calcium tantalum carbide Ca2Ta25C27 in R-3m, no. 166, far pair | DFT-PBEsol | density of states N(E) averaged over approximately EF ± 0.4 eV 0.293 states/eV per atom
Mg3CdO4 in Cmmm, In substituting for Cd, 1 in 4 | DFT (LDA) | ΔE_sub 0.6 eV
lanthanum rhodium nickel phosphide LaRhNiP2 in P4/nmm, no. 129, (1 0 0) slab, 8.1 Å film | r2SCAN+rVV10 | surface formation energy 1.4 J/m²
LiNbO3-type zinc tin trioxide in R3c, no. 161, Ca_Sn, 1 in 8 | DFT-r2SCAN | lattice constant a 5.280 Å | lattice parameter c 14.14 Å | ⟨dNN⟩ (dopant site, 6-fold coordination) 2.275 Å | relative variation of the volume per atom 1.261 %
LaYRuCu, (110) film, about 7 Å thick | WC | density of states N(E) averaged over approximately EF ± 0.2 eV 0.702 states/eV per atom
niobium antimonide Nb3Sb in Pm-3n, no. 223, Sb_Nb×, 32-atom cell, Sb-rich | optB88-vdW (remark: doubtful: it includes the strain energy of another functional's geometry) | energy of formation 2.4 eV
galena (PbS) in Fm-3m, Cu substituting for Pb, 6.25% Cu | vdW-DF-cx | calculated maximum gap around the Fermi energy 0.334 eV | calculated ε(lowest unoccupied) − ε(highest occupied) 0.000 eV [measured: undoped PbS (Fm-3m): band gap 0.41 eV (powder, diffuse reflectance)]
intermetallic Y2ZnGa3 in P3m1, no. 156, (11-20) slab, 6.5 Å film | DFT-PBEsol (remark: doubtful) | density of states N(E) averaged over approximately EF ± 0.2 eV 0.801 states/eV per atom
intermetallic Mg3YCu3, (0001)-cut slab, about 9 Å thick (on the ordered crystal's own axes) | HSE12s | E_vac − EF 3.6 eV
MoPt5 in P-62m, (10-10) surface, 8.3 Å film | r2SCAN+SOC (remark: doubtful: it includes the strain energy of another functional's geometry) | surface formation energy 2.1 J/m²
GeSi2 in Pm, no. 6, B_Si (site 4 of 8), 1 in 16 | AM05 (remark: doubtful: it includes the strain energy of another functional's geometry) | ΔE_sub 0.9 eV
LaNiO2 in P4/mmm, C substituting for O, 1 in 16 | DFT-r2SCAN (remark: doubtful) | lattice constant a 3.942 Å | lattice parameter c 3.401 Å | ⟨dNN⟩ (dopant site, 2-fold coordination) 1.851 Å | relative variation of the volume per atom 0.564 %
TiS (titanium monosulphide) in P63/mmc, no. 194, Ta_Ti, 1 in 18 | DFT-HSE06 (remark: doubtful: it includes the strain energy of another functional's geometry) | ΔE_sub 1.2 eV
Al4AsGa2N5 in Cm, no. 8, O_N (site 2 of 5), 1 in 10 | DFT-HSE06 | density of states N(E) averaged over approximately EF ± 0.4 eV 0.085 states/eV per atom
CCrMoN in P-3m1, no. 164, (11-20) slab, 6.9 Å film | DFT-PBEsol | magnetic moment per atom 0.1 Bohr magnetons per atom
As5Ga6Sb in P3m1, no. 156, O_i×, 36-atom cell | HISS | calculated maximum gap around the Fermi energy 0.822 eV | calculated ε(lowest unoccupied) − ε(highest occupied) 0.822 eV
zirconium telluride Zr5Te4 in I4/m, no. 87, Mn_Zr (12-fold site), 1 in 15 | DFT (LDA) | density of states N(E) averaged over approximately EF ± 0.4 eV 0.676 states/eV per atom | spin polarisation in the vicinity of the Fermi level -5.50 % | total magnetic moment per cell 2.939 μB | largest single-site spin moment (m_max) 3.778 μB
BiSbTe3, neutral Te vacancy (next to 3 Bi and 3 Sb) in a sheet, 20-atom cell | DFT-PBEsol | electron affinity 4.4 eV
intermetallic CrCo5Al4 in P4/mmm, no. 123 | DFT-PBEsol | elastic tensor component C13 173.2 GPa | elastic tensor component C33 258.8 GPa | elastic tensor component C44 153.6 GPa | largest single-site spin moment (m_max) 1.401 μB | νH 0.280 | longitudinal sound speed in the polycrystalline material 7.114 km/s
Ta8NiPt3 in P422 | PET-OMat-S (machine-learned potential) | volume per atom 17 Å3/atom
calcite-type ytterbium orthoborate, Ga_B, 1 in 8 | DFT-HSE06 (remark: 4f levels left out) | calculated maximum gap around the Fermi energy 6.556 eV | calculated ε(lowest unoccupied) − ε(highest occupied) 6.556 eV
AgIn2Sn2 in I4mm, (110) surface, 11.5 Å film | DFT-HSE06 | E_vac − EF 4.0 eV
intermetallic Pt2Cu4Al9 in R3, no. 146, Au_Pt (site 2 of 2), 1 in 4 | r2SCAN+SOC | ΔE_sub 1.9 eV
CuAl2-type iron distannide, Nb_Fe, 25% Nb | PBEsol+DMFT (remark: not the ground state) | largest paramagnetic-state d-shell local moment at long times 2.029 μB | maximum equal-time d-shell moment 2.391 μB
aluminum niobium carbide AlNbC2 in R-3m, no. 166, (11-20) slab, 4.7 Å film | DFT-r2SCAN | mean nearest-neighbor separation 2.133 Å | separation of the film's two opposite outermost atomic planes 3.139 Å | shortest interatomic distance 2.076 Å
intermetallic Fe7Ni in P4/mmm, no. 123, Cu_Ni, 1 in 4 | PBEsol+DMFT | largest paramagnetic-state d-shell local moment at long times 1.087 μB | maximum equal-time d-shell moment 2.068 μB
B12CaSn in Fm-3m, no. 225, C_B, 1 in 48 | rev-vdW-DF2 (remark: doubtful: it includes the strain energy of another functional's geometry) | ΔE_sub 0.8 eV
intermetallic Ag3Sn in P63/mmc, no. 194 | MGGAC | density of states N(E) averaged over approximately EF ± 0.4 eV 0.256 states/eV per atom
Fr2HgLi2Se4Zn in C222, no. 21 | DFT-HSE06 | calculated bandgap energy 2.1 eV
intermetallic ZrVMoGa4 in I-4m2, no. 119 | r2SCAN-L | volume per atom 16 Å3/atom
barium titanium selenide Ba2Ti3Se8 in C2/m, no. 12 | DFT-PBEsol | bulk modulus B0 44 GPa
Ba3Ta4O12 in Im-3m | DFT-PBEsol | enthalpy of formation -3.0 eV atom⁻¹